[r²SCAN] BaPdAl (space group P2_13): average volume per atom = 27.8 Å^3/atom
[vdW-DF3-opt2] LiZnP (space group F-43m): magnetization M = 0.00 μ_B/atom
[r²SCAN] Zr5Sb3Se (space group P6_3/mcm): density ρ = 7.71 g/cm3, formation energy with respect to competing phases = 33 meV/atom, cohesive energy E_c = 5.25 eV per atom, electronic DOS g(E_F) = 0.61 per eV per atom
[r²SCAN with independent particles and HSE06's gap, at long wavelengths] GaAlSiO4 (space group Pna2_1): static birefringence Δn (IPA) = 0.091, static refractive index in the independent-particle approximation = 1.80
[r²SCAN] LuBiMoO6 (space group Pca2_1): magnetization M = 0.00 μ_B/atom
[HSE06] ordered PbZr0.5Ti0.5O3 (space group R3): calculated smallest direct gap = 3.86 eV
[HSE06] O3-NaRhO2 (space group R-3m): calculated smallest direct gap = 3.34 eV; vs observed: band gap = 1.8 eV (298 K, UV-vis diffuse reflectance)
[r²SCAN+rVV10] BaNb4O6 (space group P4/mmm): density ρ = 7.01 g/cm3, formation energy with respect to competing phases = -5 meV/atom, cohesive energy E_c = 6.94 eV per atom, electronic DOS g(E_F) = 0.21 per eV per atom
[r²SCAN] OsIrP (space group F-43m): density ρ = 16.07 g/cm3, formation energy with respect to competing phases = 274 meV/atom, cohesive energy E_c = 6.37 eV per atom, electronic DOS g(E_F) = 0.77 per eV per atom
[r²SCAN] OsPdP6 (space group C2/m): density ρ = 6.05 g/cm3, formation energy with respect to competing phases = 31 meV/atom, cohesive energy E_c = 4.51 eV per atom, electronic DOS g(E_F) = 0.05 per eV per atom
[r²SCAN] ordered Cs2W1.5Mo1.5O10 (space group C2): ε_inf = 2.92, frequency of the lowest-lying optic mode at the zone centre = 34 cm⁻¹, max. Gamma-point phonon frequency (incl. LO/TO splitting) = 988 cm⁻¹
[r²SCAN] Ni3Si7 (space group Im-3m): formation energy from the elements = -0.02 eV per atom
[r²SCAN] Sc2NH (space group R-3m): density ρ = 3.73 g/cm3, formation energy with respect to competing phases = 117 meV/atom, cohesive energy E_c = 5.06 eV per atom, electronic DOS g(E_F) = 0.50 per eV per atom
[rev-vdW-DF2] ZrTeSe (space group P3m1): magnetization M = 0.00 μ_B/atom
[r²SCAN] NaCuS (space group P6_3/mmc): magnetization M = 0.00 μ_B/atom
[HSE06] Hg4SbF5 (space group C2): calculated E_g = 1.31 eV
[r²SCAN] CaAg2Cl4 (space group Cmmm): r2SCAN-calculated ε_inf = 3.63
[r²SCAN, of the electrons alone, at long wavelengths] Sb2S3 (space group P2_1/m): index of refraction (n) = 3.092, linear birefringence = 0.806; vs observed: Sb2S3 (amorphous): refractive index = 3.148 (at 633 nm, ellipsometry); Sb2S3 (stibnite, Pnma): size of the birefringence = 0.37 (single crystal, at 431 nm, difference of two measured principal indices)
[r²SCAN+D4] NbOCl3 (space group P-42_1m): formation energy from the elements = -1.98 eV per atom; vs observed: NbOCl3 (P42/mnm): formation enthalpy = -879.5 kJ/mol (298 K)
[PBEsol] Ba5Al5Pb (space group P-6m2): ω_log = 10.6 meV, clean-limit London penetration depth = 99 nm, clean-limit coherence length = 2807 nm, λ⟨ω²⟩ = 96 meV²
[r²SCAN] MgGa2 (space group I4/mmm): magnetization M = 0.00 μ_B/atom
[r²SCAN's bands fitted to HSE06's (with spin-orbit coupling)] Sr2AlVO6 (space group Fm-3m), temperature: 600, bands: hse06, doping: 21: band gap E_g used in the calculation (HSE06 including spin–orbit interaction, overlap counted as negative) = 2.57 eV
[r²SCAN] RbPdH3 (space group Pm-3m): formation energy from the elements = -0.11 eV per atom
[r²SCAN] MgCoGe (space group Pnma): magnetization M = 0.00 μ_B/atom